AM05 run on Zr2Ti2GeSi (P4mm), +1% biaxial strain in the (001) plane finished: average DOS within approximately ±0.2 eV of the Fermi level = 0.872 states/eV per atom, ΔE vs. the undeformed cell = 3.085 meV atom⁻¹, average of the two in-plane principal stresses (tension taken as positive) = 2.680 GPa
PBEsol run on Ag₂MgSiS₄ (I4̄, No. 82) finished: ΔH_f = -0.67 eV atom⁻¹
PET-OMAD-S (machine-learned potential) run on MgPb2S2Se (I4/mmm) finished: bulk modulus B_0 = 52 GPa
PET-OMAD-S+D3(BJ) (machine-learned potential) run on Al₂GaNP₂ (Imm2, No. 44) finished: lowest optical phonon frequency at Γ (imaginary shown as negative) = 131.8 cm⁻¹, orientation-averaged phonon thermal conductivity at 300 K = 28.02 W m⁻¹ K⁻¹, average κ_L at 300 K (isotopically pure) = 28.58 W m⁻¹ K⁻¹
PBEsol run on TiHfGe₂O₈ (Pmmm, No. 47) finished: mean atomic volume = 10.5 Å3/atom
r²SCAN run on Rh₅Ge₃ (Cmmm, No. 65), lattice fixed to that of Rh₅Sn₃ finished: lowest optical phonon frequency at Γ (imaginary shown as negative) = -90.45 cm⁻¹
HSEsol run on SrCsAs (P4/nmm, No. 129) finished: calculated E_g (direct) = 1.698 eV
r²SCAN run on Ga₂InSr₆Si₃ (C2, No. 5) finished: average DOS within approximately ±0.4 eV of the Fermi level = 0.403 states/eV per atom, maximum zone-centre vibrational frequency of the computational cell = 256.2 cm⁻¹, enthalpy of mixing ΔH_mix from the Amm2 end members Sr₂InSi and Sr₂GaSi = 3.657 meV atom⁻¹
PBEsol run on PtZr₂Ti (Ama2, No. 40) finished: θ_D^el = 286.8 K
rVV10 run on Ta₂ZrNbSi₂ (I4mm, No. 107) finished: average DOS within approximately ±0.2 eV of the Fermi level = 0.394 states/eV per atom
PBEsol run on CaMg7 (P-6m2) finished: polycrystalline transverse sound velocity = 2.685 km s⁻¹, θ_D^el = 308.5 K
HSE06 run on Ga₂InSb₃ (C222₁, No. 20) finished: calculated E_g (direct) = 0.500 eV
PET-OMat-S (machine-learned potential) run on WNb₃C₂N₂ (Pmm2, No. 25) finished: mean atomic volume = 11.1 Å3/atom
r²SCAN+D3(BJ)-ATM run on BaO₄IBr (Aea2, No. 41) finished: ΔH_f = -1.06 eV atom⁻¹
rigid-ion Morse (force field) run on Mg₂GeO₄ (magnesium orthogermanate) (P3̄m1, No. 164) finished: elastic constant C44 = 53.78 GPa, maximum zone-centre vibrational frequency of the computational cell = 882.5 cm⁻¹, Poisson's ratio (Hill) = 0.307, polycrystalline longitudinal sound velocity = 6.684 km s⁻¹, polycrystalline transverse sound velocity = 3.529 km s⁻¹, θ_D^el = 521.8 K; vs experiment: Mg2GeO4 (Pnma): longitudinal speed of sound = 7.4 km/s (polycrystal, 98.3% dense, 293 K, ultrasonic), transverse speed of sound = 4.22 km/s (polycrystal, 98.3% dense, 293 K, ultrasonic)
r²SCAN run on Pt₃KCsSe₄ (Fmm2, No. 42) finished: ΔH_f = -0.80 eV atom⁻¹
PBEsol+DMFT run on Ag₃Ti₅ (P4̄m2, No. 115) finished: largest local d moment surviving at long times in the paramagnet = 0.587 μ_B, largest instantaneous d-shell magnetic moment = 1.766 μ_B, ratio of the quasiparticle effective mass to the band mass = 1.323
r²SCAN run on Ga₃Os (P4₂/mnm, No. 136), ε_biax = +2.4% in the (001) plane finished: ΔE vs. the undeformed cell = 14.17 meV atom⁻¹, average of the two in-plane principal stresses (tension taken as positive) = 5.114 GPa
PBEsol run on SnHg₄Se₃Te₂ (R3m, No. 160) finished: ΔH_f = -0.18 eV atom⁻¹
MACE-MPA-0 (machine-learned potential) run on Ga₂MoTa₃C₂ (P3m1, No. 156) (remark: without LO-TO splitting) finished: highest Γ-point phonon frequency = 538 cm⁻¹
PBEsol run on tetragonal strontium tungsten oxide, -1.5% uniaxial deformation along [110] (remark: without LO-TO splitting) finished: highest Γ-point phonon frequency = 917 cm⁻¹; vs experiment: unstrained SrWO4 (I41/a): highest zone-centre phonon = 921 cm⁻¹ (room-temperature Raman scattering)
SOGGA run on In₃Au₆Nb₂Ta (Cmmm, No. 65) finished: mean atomic volume = 17.8 Å3/atom
MS-PBEl run on Y3Au2Ag (P4/mmm) finished: mean atomic volume = 23.4 Å3/atom
PET-OMat-S (machine-learned potential) run on In₂Au₂Lu (I4/mmm, No. 139) finished: lowest optical phonon frequency at Γ (imaginary shown as negative) = 28.18 cm⁻¹
r²SCAN run on Na2InScSeS3 (Pm) finished: average electron effective mass = 0.43 m_e
r²SCAN run on Cd₃MgTe₄ (P3m1, No. 156) finished: mean atomic volume = 34.9 Å3/atom
PBEsol run on Ni3AgN (Pm-3m), +3% biaxial strain in the (001) plane finished: average DOS within approximately ±0.2 eV of the Fermi level = 1.052 states/eV per atom, DOS spin polarization near E_F = -7.51 %, largest local spin magnetic moment μ_spin = 0.102 μ_B, ΔE vs. the undeformed cell = 19.82 meV atom⁻¹, average of the two in-plane principal stresses (tension taken as positive) = 9.284 GPa
PBEsol run on TaSi2 (Fddd) finished: average DOS within approximately ±0.4 eV of the Fermi level = 0.305 states/eV per atom, maximum zone-centre vibrational frequency of the computational cell = 420.0 cm⁻¹
HSE06 run on AgNaSe (Cmme, No. 67), lattice fixed to that of NaAgS finished: calculated E_g (direct) = 3.167 eV
PET-MAD-S 1.6 (machine-learned potential) run on K2TlInCl8 (I-4) finished: G_Hill = 5.48 GPa, isotropic Young's modulus in the Voigt–Reuss–Hill (VRH) scheme = 14.58 GPa, maximum zone-centre vibrational frequency of the computational cell = 312.3 cm⁻¹, enthalpy of mixing ΔH_mix from the I41/a end members KTlCl₄ and KInCl₄ = 1.404 meV atom⁻¹, Poisson's ratio (Hill) = 0.331, polycrystalline longitudinal sound velocity = 2.650 km s⁻¹
SevenNet-l3i5 (machine-learned potential) run on SnAg₂MgS₄ (I4̄2m, No. 121) finished: bulk modulus B_0 = 51 GPa
r²SCAN run on Al₃Rh₂Mn (P4/mmm, No. 123), ε_biax = +1% in the (110) plane finished: lowest optical phonon frequency at Γ (imaginary shown as negative) = 111.9 cm⁻¹